Calculated properties

With r2SCAN meta-GGA, we obtain for tetragonal ZnLiPO4 in I-4 an a-axis lattice constant of 4.719 Å, a lattice parameter c of 7.411 Å, a crystal density of 3.366 g/cc, an average nearest-neighbour interatomic distance of 1.666 Å, a minimum first-shell distance around Li of 1.986 Å and a maximum distance from Li to its first-shell neighbors of 1.986 Å.

Calculations on Sn5GeSi3C in Cm (-4.5% biaxial strain in the (001) plane) with r2SCAN meta-GGA yield an a-axis lattice constant of 20.51 Å, a b lattice parameter of 3.938 Å, a lattice parameter c of 6.040 Å, a crystal density of 5.376 g/cc, an average nearest-neighbour interatomic distance of 2.355 Å and a minimum first-shell distance around Si of 2.336 Å.

Calculations on PbTa2O6 in P4/mmm (+0.75% uniaxial strain along [001]) with r2SCAN meta-GGA yield an a-axis lattice constant of 3.938 Å, a lattice parameter c of 8.070 Å, a crystal density of 8.826 g/cc, an average nearest-neighbour interatomic distance of 2.059 Å, a minimum first-shell distance around Pb of 2.758 Å and a maximum distance from Pb to its first-shell neighbors of 2.784 Å.

With r2SCAN meta-GGA, we obtain for LaTaO4 in Cmc21 (+1% uniaxial strain along [010]) an a-axis lattice constant of 3.950 Å, a b lattice parameter of 14.86 Å, a lattice parameter c of 5.630 Å, a crystal density of 7.715 g/cc, an average nearest-neighbour interatomic distance of 2.025 Å and a minimum first-shell distance around La of 2.392 Å. When LaTaO4 (Cmc21) is measured, a = 3.931, b = 14.793, c = 5.618 Å (diffraction, on the paper's own axes).